First-principles data

[LDA] Ag₃PS₄ (space group Pmn2₁, no. 31), +1% isotropic strain within the (001) plane: volume = 20 Å³/atom; vs lab value: unstrained Ag3PS4 (Pmn21): volume 21.32 Å³/atom (diffraction)
[rev-vdW-DF2] HfIrCu (space group Cmcm, no. 63), -2.25% isotropic strain within the (010) plane (remark: without LO-TO splitting): highest zone-center phonon frequency = 256 cm-1
[r²SCAN] SrPbN₂ (space group I-42d, no. 122): volume = 18 Å³/atom
[r²SCAN] Ba₃SSe₂ (space group Immm, no. 71): lattice constant a = 4.644 Å, lattice constant b = 6.579 Å, lattice constant c = 13.95 Å, density = 4.692 g/cm³, mean distance to the nearest neighbour = 3.262 Å, mean distance from Ba to its 6 nearest neighbours = 3.287 Å